Simulation summary

Task: estimate the PBE+D3(BJ) result for a sheet of W2Se3S (space group Cm) (2 layers) (remark: doubtful).
Answer: electron affinity 4.04 eV

Task: estimate the PBE result for a (100)-oriented surface of B₂Te₅ (space group I4/m) (8.0-Å-thick slab).
Answer: electron affinity 4.04 eV

Task: estimate the PBE result for a 2D form of BSb.
Answer: electron affinity 4.18 eV

Task: estimate the rSCAN result for a sheet of PtS2 (space group P-3m1) (2 layers).
Answer: electron affinity 4.92 eV

Q: What does HSE06@PBE give for a 2D form of PdSeO₃ (space group P2₁/m) (2 ML)?
A: The electron affinity is 3.77 eV.

Task: estimate the PBE+SOC result for a (112̄0)-oriented surface of GaSe (space group P6₃/mmc) (7.7-Å-thick slab).
Answer: electron affinity 4.29 eV
In the lab, GaSe (phase not stated) shows an electron affinity of 3.35 eV.

Task: estimate the LDA+U result for the (100) surface of FeTeS (space group Pmn21) (7.2 Å film) (remark: doubtful).
Answer: electron affinity 5.15 eV

Task: estimate the rSCAN result for a (001)-oriented surface of ordered Si₀.₅Ge₀.₅ (space group Pmma) (hydrogen-terminated film, 22.2 Å thick).
Answer: electron affinity 3.82 eV

Q: What does r2SCAN give for a (110)-oriented surface of zinc blende CdSe (6.5-Å-thick slab)?
A: The electron affinity is 4.02 eV.
When CdSe (P63mc) is measured, the electron affinity is 4.95 eV (approximate value).

Q: What does HSE06@PBE give for a (001)-oriented surface of rock salt NaCl (5.6-Å-thick slab)?
A: The electron affinity is 1.47 eV.
In experiments on NaCl (Fm-3m), the electron affinity is 0.8 eV (published photoelectric threshold minus luminescence-excitation gap).

Q: What does HSE06 give for a (010)-oriented surface of TaVO₅ (space group P2₁/m) (3.7-Å-thick slab)?
A: The electron affinity is 4.61 eV.

Q: What does TPSS give for a sheet of BiSb3SeSTe4?
A: The electron affinity is 4.37 eV.

Q: What does LDA give for a (112̄0)-oriented surface of LiZnSb (space group P6₃mc) (6.5-Å-thick slab)?
A: The electron affinity is 4.35 eV.

Task: estimate the optB86b-vdW result for a sheet of WMoO6 (space group Pmc21) (1 layer) (remark: doubtful).
Answer: electron affinity 7.10 eV

Q: What does rev-vdW-DF2 give for a 2D form of InSe?
A: The electron affinity is 4.74 eV.

Task: estimate the PBE result for a (101̄0)-oriented surface of CsNiCl3-type CsCdBr₃ (6.6-Å-thick slab).
Answer: electron affinity 2.62 eV